GGA-PBEsol gives HfTi3O8 (C2/m) (+3% biaxial strain in the (100) plane) a lattice constant a of 8.928 Å, a lattice constant b of 6.209 Å, a length of lattice vector c of 4.793 Å, a crystal density of 5.626 g cm⁻³, an average nearest-neighbor distance ⟨d$_{NN}$⟩ of 1.984 Å and a shortest Ti–neighbor distance in the first coordination shell of 1.963 Å.

GGA-PBEsol predicts that KPbCl3 (Pm-3m) has an enthalpy of formation of -1.44 eV atom⁻¹.

r²SCAN gives ordered AlAs$_{0.75}$P$_{0.25}$ (#215) an effective mass of electrons of 0.30 m_e.

GGA-PBEsol gives ZnSiSb$_2$ (#123) (on the lattice of ZnSiBi2) an average nearest-neighbor distance ⟨d$_{NN}$⟩ of 3.072 Å and an average nearest-neighbor distance at the 14-coordinate Sb site of 3.318 Å.

r²SCAN gives Ge$_{11}$Si (#8) a directionally averaged hole effective mass (harmonic mean) of 0.069 m_e.

RPBE gives RuCo (R-3m) (remark: not the ground state) a magnetization M of 0.65 Bohr magnetons per atom.

GGA-PBEsol predicts that TaNbBi2 (Imm2) has a crystal density of 12.85 g cm⁻³, an average nearest-neighbor distance ⟨d$_{NN}$⟩ of 2.850 Å, a lattice constant a of 3.772 Å, a lattice constant b of 3.832 Å, a length of lattice vector c of 12.37 Å and an average nearest-neighbor distance at the 6-coordinate Bi site of 2.856 Å.

r²SCAN predicts that rubidium nickel chloride (RbNiCl$_3$) (#194) (-1.5% biaxial strain in the (0001) plane) (remark: doubtful) has an effective mass of electrons of 4.81 m_e.

GGA-PBE gives ordered Sn$_{0.25}$Ge$_{0.75}$ (#12) a volume of 27.2 Å³/atom.

GGA-PBE predicts that Zr$_2$Ti$_2$VN$_5$ (#166) (+1.6% biaxial strain in the (0001) plane) has a density of states within about 0.2 eV of the Fermi energy of 0.521 states/eV per atom, an E$_{strained}$ − E$_{unstrained}$ of 7.874 meV atom⁻¹ and an avg. in-plane stress (+ = tension) of 6.922 GPa.

WC predicts that TaW$_4$ (#12) has a density of states within about 0.2 eV of the Fermi energy of 0.383 states/eV per atom.

PBE+U predicts that BaGdCuSe$_3$ (#63) has an enthalpy of formation of -1.82 eV atom⁻¹.

rSCAN predicts that BaPbHf$_2$O$_6$ (#123) (at 10 GPa) has an effective mass of electrons of 0.80 m_e.

r²SCAN predicts that Zn$_3$PSb (#25) has a density of states within about 0.2 eV of the Fermi energy of 0.147 states/eV per atom.

PBE+D3(BJ) gives ZrSn$_3$S$_4$Se$_4$ (#156) (-1.2% biaxial strain in the (0001) plane) a relative change in the (0001) interplanar spacing of 0.831 %.

GGA-PBEsol predicts that In (Pm-3m) has a volume of 27.6 Å³/atom. In experiments on In (I4/mmm), the volume is 26.14 Å³/atom (diffraction).

GGA-PBEsol predicts that PZT 50/50 (Pb$_2$ZrTiO$_6$) (#38) (+0.75% biaxial strain in the (001) plane) has a volume of 13.5 Å³/atom.

GGA-PBEsol predicts that Mn$_3$Pt (#115) (-2.25% biaxial strain in the (001) plane) has a magnetization M of 0.00 Bohr magnetons per atom.

GGA-PBE predicts that Ca$_2$HfSnO$_6$ (#87) has a volume of 13.1 Å³/atom.

PET-OMat-S (machine-learned potential) gives ordered Sn$_{0.25}$Si$_{0.75}$O$_2$ (#12) (-1% uniaxial strain along [010]) a volume of 9.0 Å³/atom.

GGA-PBEsol gives In$_2$GaAlO$_6$ (#146) a directionally averaged hole effective mass (harmonic mean) of 1.692 m_e.

PET-OMat-S (machine-learned potential) predicts that TaMnGe4 (C2/m) (+1.2% uniaxial strain along [010]) has a volume of 15.5 Å³/atom.

GGA-PBEsol predicts that Pb2GeSe3 (P-3m1) (P-3m1 order with 17% unlike pairs) has a crystal density of 7.721 g cm⁻³, an average nearest-neighbor distance ⟨d$_{NN}$⟩ of 2.945 Å, a lattice constant a of 4.169 Å and a length of lattice vector c of 20.68 Å.

GGA-PBE predicts that LaMg$_3$ (#225) has a density of states within about 0.2 eV of the Fermi energy of 0.517 states/eV per atom and an average v$_F$ of 5.489 10⁵ m/s.

GGA-PBE gives RbSbO2 (C2/c) an effective mass of electrons of 1.06 m_e.

PBE+D3(BJ) predicts that ordered MoS$_{1.5}$Se$_{0.5}$ (#25) has a first-shell Mo bond distance (max.) of 2.522 Å.

PET-MAD-S 1.6 (machine-learned potential) gives TiNbAl$_6$ (#12) (-3.6% biaxial strain in the (100) plane) an E$_{strained}$ − E$_{unstrained}$ of 36.83 meV atom⁻¹ and an avg. in-plane stress (+ = tension) of -11.54 GPa.

GGA-PBEsol predicts that RuCo$_3$Si$_8$ (#65) has a density of states within about 0.4 eV of the Fermi energy of 0.397 states/eV per atom.

GGA-PBEsol predicts that Hf$_4$C$_3$N (#166) has an enthalpy of formation of -1.30 eV atom⁻¹.

PW91 predicts that ZrSiC$_2$ (#123) has a volume of 11.5 Å³/atom.

LDA gives IrWO$_5$ (#38) (+0.8% biaxial strain in the (001) plane) a density of states within about 0.2 eV of the Fermi energy of 0.270 states/eV per atom.

MS2 gives ordered AlAs$_{0.875}$Sb$_{0.125}$ (#25) (remark: doubtful: it includes the strain energy of another functional's geometry) an enthalpy of formation of -0.54 eV atom⁻¹.